Computed values

| Compound | Symmetry | Method | Volume per atom [Å³/atom] | experiment |
|---|---|---|---|---|
| Mg3Ag2Ga3 | Cmcm | r²SCAN | 19 | - |
| Rh2FeSi | I4/mmm, #139 | r²SCAN | 13 | - |
| Rh9Ir2Zn | P4/mmm, #123 | r²SCAN | 14 | - |
| CeNi2Al5 | Immm, #71 | r²SCAN | 17 | volume 16.70 Å³/atom (diffraction) |
| YPd3Zn2 | P63/mmc, #194 | r²SCAN | 17 | - |
| Co2IrPt3 | Cmmm, #65 | r²SCAN | 14 | - |
| Sr2MnO3Br | P4/nmm, #129 | r2SCAN+U+rVV10 | 17 | - |
| Sr2PdSb2 | C2/m, #12 | r2SCAN+rVV10 | 29 | - |